Calculated properties

Compound; Space group; Theory; Remark; Result; observed
Na2Be4(B2O5)(BO3)2; P1, triclinic; B3LYP; -; calculated VBM–CBM gap 7.07 eV; -
polydymite (Ni3S4); -; r2SCAN meta-GGA; -; Ni spin magnetic moment ms 0.56 Bohr magnetons; -
CdCl2-type NiCl2; R-3m, rhombohedral; PET-OMATPES (a learned potential that was trained on r2SCAN), at its own relaxed structure and not DFT's; -; volume 20.8 A^3/atom; volume = 20.31 Å³/atom (diffraction)
PbF2; Fm-3m; vdW-DF2; without LO-TO splitting; highest optical phonon frequency at Γ 238 1/cm; highest zone-centre phonon = 257 cm⁻¹ (300 K, Raman scattering)